formula	space group	system	theory	remark	result	expt.
Ruddlesden-Popper O$_4$Sr$_2$Zr	-	-	derived from perturbation theory for the dielectric response (r²SCAN)	-	largest principal refractive index 1.99; largest principal value of Z*(Zr) 5.81 e	-
sodium strontium platinum hydride NaSrPtH$_6$	F-43m	-	r²SCAN with the coupling to phonons	-	linear specific heat coefficient at the r2SCAN level 3.88 mJ/(mol K²)	-
MgHgPb intermetallic	P4/nmm	treated as non-magnetic	DFT (r2SCAN)	-	ρ 8.94 g cm⁻³; cohesive energy 1.67 eV per atom; density of states at the Fermi energy 0.37 per eV per atom	-
yttrium indium bromide Y$_3$InBr$_3$	Pm-3m	-	phonons alone in r²SCAN, at 300 K	-	mean free path of conduction electrons at 300 K with the r2SCAN meta-GGA 11.5 nm	-
Er$_2$LuHg$_6$ intermetallic	P-3m1	-	DFT (r2SCAN)	4f levels left out	computed band gap 0.00 eV	-
lithium gallium oxide LiGaO$_2$	I-42d	-	a calculation of effective masses (r²SCAN on HSE06's structure, without spin-orbit coupling)	-	average hole effective mass 2.32 m₀; conduction-band density of states effective mass 0.41 m₀; m*$_e$ along the lightest axis 0.39 m₀; heaviest principal electron mass 0.43 m₀; CB to CB+1 separation ΔE at the CBM k-point 3.10 eV; hole DOS mass 6.63 m₀	-
Ir$_2$ZnAl intermetallic	P4/mmm	-	DFT (r2SCAN)	-	magnetization M 0.00 μB per atom	-
LiCa4B3N6	Im-3m	-	hybrid DFT (HSE06)	-	volume per atom 12.7 Å3/atom	volume 12.86 Å³/atom (diffraction)
sodium aluminum telluride NaAlTe$_2$	Pna2$_1$	-	DFT (r2SCAN)	-	orientation-averaged dn/dp 35.87 10⁻³ per GPa; maximum stress-optic coefficient 82.36 per TPa; max. AOFM for longitudinal acoustic waves 23.22 10⁻¹⁵ s³/kg; highest value of the Brillouin figure n⁷p²/(ρv) 399.4 10⁻⁹ m² s/kg	-
lanthanum aluminum oxide LaAlO$_3$	Imma	-	DFT (r2SCAN)	-	high-frequency dielectric constant ε$_∞$ 4.40; lowest zone-center optical phonon frequency 15 cm^-1; max. Gamma-point phonon frequency (incl. LO/TO splitting) 767 cm^-1	LaAlO3 (phase not stated): electronic permittivity 4
LuScRh2	Fm-3m	-	DFT (r2SCAN)	-	phonon-limited resistivity at 300 K along the most conductive direction (r2SCAN) 3.54 μΩ-cm; maximum-to-minimum directional resistivity ratio from the r²SCAN functional 1; electrical resistivity due to phonon scattering at 77 K, calculated with Ziman's formula and the r2SCAN functional 0.61 μΩ-cm; r2SCAN phonon-limited TCR at 300 K 0.36 % per K; electron momentum relaxation time at 300 K (Drude model) 58.6 fs; Drude plasma frequency calculated with r2SCAN 4.85 eV	-
copper platinum germanide Cu$_2$PtGe	P4/mmm	-	DFT (r2SCAN)	-	magnetization M 0.00 μB per atom	-
magnesium palladium arsenide Mg$_3$Pd$_4$As$_4$	P-43m	-	DFT (r2SCAN)	-	magnetization M 0.00 μB per atom	-
FeIr$_8$ intermetallic	I4/mmm	-	DFT (r2SCAN)	-	magnetization M 0.00 μB per atom	-
strontium tin germanide SrSnGe$_2$	P4/mmm	-	DFT-PBEsol	-	ΔH$_f$ -0.29 eV per atom	-
scandium nickel silicide ScNiSi	Pnma	-	r²SCAN, from the optical spectrum	-	Drude plasma frequency 3.38 eV	-